Calculated properties

When RuW3 (Pm-3n) is calculated with LDA, the V/N is 14.9 Å³/atom. When Mg2S3O (P21) is calculated with r²SCAN, the V/N is 16.4 Å³/atom. We ran r²SCAN on Cu4LuO8Sc (I-4) and found that its V/N is 10.2 Å³/atom. When BaSr3Mg2Sb4 (Cm) is calculated with r2SCAN+SOC, the V/N is 35.6 Å³/atom. We ran CHGNet 0.3.0 (machine-learned potential) on PtRu (Pm-3m) and found that its V/N is 15.0 Å³/atom. We ran LDA on ZrSHCl (R3m) (+1.2% uniaxial strain along [1-100]) and found that its V/N is 15.9 Å³/atom. We ran rVV10 on TiHfSSe3 (P3m1) (at 1.5 GPa) and found that its V/N is 22.6 Å³/atom. When CGeLaPd (P4/nmm) is calculated with GGA-PBEsol, the V/N is 17.9 Å³/atom. We ran r²SCAN on Cd2MgSe4Zn (Cm) and found that its V/N is 26.6 Å³/atom. When zinc-blende cadmium(II) selenide (-1.5% uniaxial strain parallel to [111]) is calculated with r²SCAN, the V/N is 28.7 Å³/atom. Measurements on unstrained CdSe (P63mc) find a volume of 28.05 Å³/atom (diffraction). We ran r²SCAN on HgSTe3Zn3 (P3m1) and found that its V/N is 27.9 Å³/atom. When AlGa3P2Sb2 (P3m1) is calculated with WC, the V/N is 24.6 Å³/atom. We ran r²SCAN on NaN3 (R-3m) and found that its V/N is 14.2 Å³/atom. When Ag2Se2SnTe (Cmc21) is calculated with SOGGA, the V/N is 28.3 Å³/atom. When CrRh2 (Cmcm) is calculated with r2SCAN+rVV10, the V/N is 12.8 Å³/atom. When discandium trisulfide (Sc2S3) (R-3) (at 0.5 gigapascals) is calculated with MACE-MPA-0 (machine-learned potential), the V/N is 21.6 Å³/atom. We ran r2SCAN+D4 on zinc-blende GaSb (F-43m) (+1.5% biaxial strain in the (110) plane) and found that its V/N is 29.1 Å³/atom. When Ca3Cu2Mg (P4/mmm) is calculated with GGA-PBEsol, the V/N is 24.2 Å³/atom. We ran GGA-PBEsol on Cd3Hg2S4Te (Imm2) (at 1 gigapascals) and found that its V/N is 26.2 Å³/atom. When Mg2InN (P63/mmc) is calculated with rMS-RPBEl, the V/N is 17.4 Å³/atom. When tricalcium tungstate (Ca3WO6) (P21/c) (+2.4% equibiaxial strain in (100)) is calculated with r²SCAN, the V/N is 13.2 Å³/atom. Experiment gives unstrained Ca3WO6 (P21/c) a volume of 12.91 Å³/atom (diffraction). We ran PET-OMat-S (machine-learned potential) on Ag2LiNaSe4Zn2 (C222) and found that its V/N is 30.7 Å³/atom. We ran GGA-PBEsol on silicon(IV) oxide (SiO2) (I4/m) and found that its V/N is 9.5 Å³/atom. Measurements on SiO2 (P3121) find a volume of 12.62 Å³/atom (diffraction). When karelianite (divanadium trioxide) (+1% equibiaxial strain in (11-20)) is calculated with PET-OMat-S (machine-learned potential) (remark: doubtful: it relaxed to a cell whose proportions differ from the given one's by over 8%), the V/N is 10.8 Å³/atom. When unstrained V2O3 (R-3c) is measured, the volume is 9.86 Å³/atom (diffraction).